{"formula": "TaNb₂CO₂", "sg": "Cm", "case": "+1.5% uniaxial strain parallel to [010]", "xc": "PBE", "lattice constant a [Å]": 7.833, "lattice constant b [Å]": 3.013, "lattice constant c [Å]": 5.924, "density [g/cm³]": 9.908, "mean distance to the nearest neighbour [Å]": 2.235, "shortest distance from C to its first shell of neighbours [Å]": 2.219}
{"formula": "Li2CdSiSe4", "sg": "I-4", "xc": "MACE-MPA-0 (machine-learned potential)", "volume [Å³ per atom]": 25.0}
{"formula": "ordered WSe₁.₇₅Te₀.₂₅", "sg": "Pm", "case": "-1.6% equibiaxial strain in (001)", "xc": "PBE+D3(BJ)", "volume [Å³ per atom]": 19.9}
{"formula": "RuCoNi", "sg": "Cm", "xc": "PBEsol", "formation energy [eV per atom]": 0.15}
{"formula": "SnSi₅C₆", "sg": "P3m1", "case": "3 GPa", "xc": "PBEsol", "volume [Å³ per atom]": 11.0}
{"formula": "Mn₂Sb₂Te₅", "sg": "P3̄m1", "xc": "rev-vdW-DF2", "lattice constant a [Å]": 4.188, "lattice constant c [Å]": 16.96, "density [g/cm³]": 6.392, "mean distance to the nearest neighbour [Å]": 2.928, "shortest distance from Mn to its first shell of neighbours [Å]": 2.870, "longest distance from Mn to its first shell of neighbours [Å]": 2.910}
{"formula": "Nb₆BiSb (niobium bismuth antimonide)", "sg": "Pm3̄", "case": "-0.5% equibiaxial strain in (001)", "xc": "PBE", "remark": "doubtful", "density of states within about 0.2 eV of the Fermi level [states/eV per atom]": 0.445}
{"formula": "indium monophosphide (InP)", "xc": "r²SCAN+D3(BJ)", "volume [Å³ per atom]": 25.4, "experimental value": "volume 25.41 Å³/atom (diffraction)"}
{"formula": "ordered Hf₀.₅Zr₀.₅O₂", "sg": "I4̄m2", "xc": "r²SCAN", "bulk modulus [GPa]": 191}
{"formula": "InGaSe2", "sg": "R3m", "xc": "PET-OMAD-S+D3(BJ) (machine-learned potential)", "lowest optical phonon at the zone centre (negative if imaginary) [cm⁻¹]": 40.12}
{"formula": "Sn₂SiGe₃", "sg": "P3m1", "case": "-1% equibiaxial strain in (0001)", "xc": "LDA", "density of states within about 0.2 eV of the Fermi level [states/eV per atom]": 0.034, "energy relative to the unstrained cell [meV/atom]": 2.398, "mean in-plane stress, positive in tension [GPa]": -1.541}
{"formula": "Ba₃Ag₂ intermetallic", "sg": "R3̄", "case": "+1% uniaxial strain parallel to [112̄0]", "xc": "PW91", "density of states within about 0.4 eV of the Fermi level [states/eV per atom]": 0.836}
{"formula": "NbW₃TiN₅ (niobium tungsten titanium nitride)", "sg": "P3m1", "case": "constrained to the NbW₃CrN₅ lattice", "xc": "PBE", "mean distance to the nearest neighbour [Å]": 2.159, "mean distance from the Ti site to its 6 nearest neighbours [Å]": 2.171}
{"formula": "CuAl5", "sg": "Pmmn", "case": "at 4.5 GPa", "xc": "PBEsol", "volume [Å³ per atom]": 14.7}
{"formula": "LiHgSn", "sg": "P63/mmc", "xc": "MACE-MPA-0 (machine-learned potential)", "volume [Å³ per atom]": 22.8}
{"formula": "Hf5Ge3", "sg": "P63/mcm", "case": "-0.5% biaxial strain in the (10-10) plane", "xc": "AM05", "theoretical band gap [eV]": 0.00, "experimental value": "unstrained Hf5Ge3 (P63/mcm): band gap 0 eV (metallic, no gap)"}
{"formula": "ordered In₀.₅Ga₀.₅P", "sg": "P3m1", "case": "applied [112̄0]–[11̄00] shear of +3%", "xc": "GFN1-xTB (tight binding)", "remark": "without LO-TO splitting", "highest zone-center phonon frequency [cm⁻¹]": 342, "experimental value": "unstrained In0.5Ga0.5P (alloy, F-43m): highest zone-centre phonon 372 cm⁻¹ (infrared transmission)"}
{"formula": "CaPdCdGa₂ intermetallic", "sg": "P4/nmm", "xc": "rSCAN", "remark": "doubtful", "density of states within about 0.2 eV of the Fermi level [states/eV per atom]": 0.405}
{"formula": "clinoenstatite-type magnesium metagermanate", "case": "4.5 GPa", "xc": "rev-vdW-DF2", "mean electron effective mass [electron masses]": 0.35}
{"formula": "ordered W₀.₅Mo₀.₅N", "sg": "Imm2", "case": "+0.5% uniaxial strain parallel to [010]", "xc": "MACE-MPA-0 (machine-learned potential)", "volume [Å³ per atom]": 10.0}
{"formula": "titanium(III) nitride (TiN)", "case": "+0.75% equibiaxial strain in (001)", "xc": "LDA", "lowest optical phonon at the zone centre (negative if imaginary) [cm⁻¹]": 531.5}
{"formula": "ZrSn₂S₆ (zirconium tin sulfide)", "sg": "C2/m", "case": "-2.25% equibiaxial strain in (001)", "xc": "LDA", "hole mass (harmonic mean over directions) [m_e]": 0.468}
{"formula": "lead(II) zirconate (PbZrO₃)", "sg": "Pm3̄m", "case": "constrained to the PbTiO₃ lattice", "xc": "PET-MAD-S 1.6 (machine-learned potential)", "shear modulus (Hill average) [GPa]": 125.2, "Young's modulus (Hill average) [GPa]": 332.0, "elastic constant C11 [GPa]": 631.3, "elastic constant C12 [GPa]": 159.9, "elastic constant C44 [GPa]": 79.67, "experimental value": "unstrained PbZrO3 (cubic perovskite, Pm-3m): C11 180.3 GPa (single crystal, paraelectric phase, softened close to the antiferroelectric transition temperature, Brillouin light scattering), C44 71.3 GPa (single crystal, paraelectric phase, about 151 K above the antiferroelectric transition, Brillouin light scattering)"}
{"formula": "Fe₃NiSi (iron nickel silicide)", "sg": "P2₁3", "case": "+2.4% equibiaxial strain in (001)", "xc": "PBEsol", "volume [Å³ per atom]": 11.2}